Q: What does PET-OMat-S (machine-learned potential) give for Bi2InCo2 [#11]?
A: The isotropic shear modulus μ (Hill approximation) is 32.12 GPa, the polycrystalline Young's modulus (Hill) is 83.47 GPa, the VRH Poisson's ratio is 0.299, the longitudinal sound speed in the polycrystalline material is 3.281 km/s, the transverse wave speed cT in a polycrystalline solid is 1.755 km/s and the Debye characteristic temperature from elastic data is 212.5 K.

Task: estimate the optB88-vdW result for C4H9PO4Se [Pc].
Answer: electron band mass 2.72 m₀

Task: estimate the GW (G₀W₀@HSE06) result for C6H10O3 [#145] (at p = 8 GPa).
Answer: computed lowest direct bandgap 8.104 eV

Task: estimate the HSE06+D3 result for Ga4Te2SeS [#6] (uniaxial strain ε = +2% along [010]) (remark: doubtful: the cells may differ in a second way, such as a distortion that only some of them made, so their differences needn't come from the stated change).
Answer: computed lowest direct bandgap 1.035 eV

Q: What does mBEEF give for HfAc2N2Se2 [#139] (at the lattice parameters of Ac2HfN2S2)?
A: The median of the optical transition energies is 6.106 eV.

Q: What does r2SCAN give for TlGaF6 [#148]?
A: The isotropic shear modulus μ (Hill approximation) is 24.67 GPa, the polycrystalline Young's modulus (Hill) is 59.78 GPa, the elastic constant C11 is 59.29 GPa, the elastic constant C12 is 3.62 GPa and the elastic constant C13 is 32.38 GPa.

Task: estimate the HSE06 result for WZr8 [#139] (under biaxial strain of +1% in the (001) plane, other dimensions fixed).
Answer: density of states N(E) averaged over approximately EF ± 0.2 eV 1.294 states/eV per atom

Q: What does HSE06 give for Mn3Si [#223] (remark: doubtful)?
A: The density of states N(E) averaged over approximately EF ± 0.2 eV is 0.398 states/eV per atom, the isotropic shear modulus μ (Hill approximation) is 62.87 GPa, the polycrystalline Young's modulus (Hill) is 143.1 GPa, the elastic constant C11 is 189.2 GPa, the elastic constant C12 is 4.23 GPa and the elastic constant C44 is 48.34 GPa.

Task: estimate the PET-OMat-S (machine-learned potential) result for HgCd2MgSTe3 [#6].
Answer: ΔEf -0.50 eV/atom

Q: What does HSE06 give for Pb5Ge3O8 [Cm]?
A: The ⟨dNN⟩ (Ge site, 6-fold coordination) is 2.521 Å.

Q: What does optPBE-vdW give for Cu2ZnGeS3Te [Aem2]?
A: The density of states N(E) averaged over approximately EF ± 0.4 eV is 0.095 states/eV per atom.

Q: What does rev-vdW-DF2 give for MnCl3 [#148]?
A: The maximum site-projected spin moment is 3.673 μB.

Q: What does r2SCAN give for Ti4RuRh [P4/mmm]?
A: The crystallographic density Dx is 7.181 g cm⁻³, the mean nearest-neighbour distance is 2.663 Å, the unit cell dimension a is 3.071 Å, the c lattice constant is 9.699 Å and the ⟨dNN⟩ (Ru site, 8-fold coordination) is 2.648 Å.

Task: estimate the HSE06 result for CaSrBa2P2O [#63].
Answer: relative energy E_rel (reference: Immm ordering) -7.985 meV per atom

Q: What does PET-OMat-S (machine-learned potential) give for Mo2CuMgO8 [#3]?
A: The wavenumber of the lowest-lying optical phonon at the Brillouin zone centre (negative if imaginary) is 101.9 cm^-1.

Q: What does PET-OMat-S (machine-learned potential) give for Li4MnVP3O12 [P1]?
A: The atomic volume is 11.6 Å3/atom.

Experiment gives unstrained TaKO3 (Pm-3m) a smallest direct gap of 4.15 eV (295 K, spectroscopic ellipsometry).
Q: What does r2SCAN give for perovskite TaKO3 (ε_biax = +2% in the (110) plane)?
A: The computed lowest direct bandgap is 3.037 eV.

Q: What does HSE06 give for Pt5Zn3 [Cmmm] (+2% uniaxial strain along [001])?
A: The computed VBM–CBM gap is 0.00 eV.

Task: estimate the LDA result for ZnCoZr2 [#123] (remark: not the ground state; doubtful).
Answer: density of states N(E) averaged over approximately EF ± 0.2 eV 0.811 states/eV per atom and ⟨vF⟩ 3.009 10⁵ m/s

Task: estimate the AM05 result for C2H6Hg [#14] (remark: doubtful).
Answer: hole effective mass mh* harmonically averaged over directions 2.181 m₀

Q: What does PBEsol give for BaMn2NP [Cmcm] (at 2.5 GPa) (remark: not the ground state)?
A: The unit cell dimension a is 4.049 Å, the lattice constant b is 10.56 Å, the c lattice constant is 6.660 Å, the crystallographic density Dx is 6.813 g cm⁻³, the mean nearest-neighbour distance is 2.088 Å and the minimum distance from N to its nearest neighbors is 1.798 Å.

In the lab, unstrained AlCo2Mn (Fm-3m) shows a saturation moment per atom of 1.01 μB (bulk).
Q: What does LDA give for AlCo2Mn [#225] (ε_biax = -0.75% in the (001) plane)?
A: The net magnetization is 1.00 μ_B/atom.

Task: estimate the PET-OMat-S (machine-learned potential) result for Zr4NiGa [P4/mcc].
Answer: elastic constant C11 141.4 GPa, elastic constant C12 83.34 GPa, elastic constant C13 78.96 GPa, elastic constant C33 134.7 GPa and elastic constant C44 37.54 GPa

Q: What does PBEsol give for ZnHgMg2S4 [#160] (ordering with R3m symmetry, 10% of pairs unlike)?
A: The E_rel (reference: R3m ordering, 20% unlike pairs) is 0.266 meV per atom.

Task: estimate the rev-vdW-DF2 result for Mo2W2S2Te5Se [#8] (ε_biax = +1.5% in the (001) plane).
Answer: hole effective mass mh* harmonically averaged over directions 1.702 m₀, strain energy Es 5.343 meV per atom and avg. in-plane stress (+ = tension) 2.454 GPa

Task: estimate the PET-OMat-S (machine-learned potential) result for Zn4PbSe5 [#119].
Answer: wavenumber of the lowest-lying optical phonon at the Brillouin zone centre (negative if imaginary) 12.26 cm^-1

Q: What does r2SCAN give for InTiSc2 [#123] (at the lattice parameters of Sc2ZrIn)?
A: The mean nearest-neighbour distance is 3.125 Å and the ⟨dNN⟩ (Ti site, 12-fold coordination) is 3.186 Å.

Task: estimate the r2SCAN result for HfAg3F7 [#8] (uniaxial strain ε = -2.4% along [100]).
Answer: atomic volume 14.2 Å3/atom

Q: What does SCAN give for KZn2I5 [C2]?
A: The electron band mass is 0.40 m₀.

Q: What does SevenNet-l3i5 (machine-learned potential) give for Sc5RhNi4 [P4/mmm]?
A: The wavenumber of the lowest-lying optical phonon at the Brillouin zone centre (negative if imaginary) is 44.19 cm^-1.

Q: What does PET-MAD-S 1.6 (machine-learned potential) give for CdAgCuGeSe2Te2 [#1] (uniaxial strain ε = +1% along [010])?
A: The atomic volume is 27.5 Å3/atom.

Task: estimate the HSE06 result for SnAg2BeSe4 [#121] (under biaxial strain of +2% in the (001) plane, other dimensions fixed).
Answer: computed lowest direct bandgap 0.669 eV